Computed values

Cr7C3 in Pnma by r2SCAN+rVV10 → enthalpy of formation 0.04 eV atom⁻¹ [experimental value: formation enthalpy -149.2 kJ/mol (298 K, adiabatic oxygen combustion calorimetry)]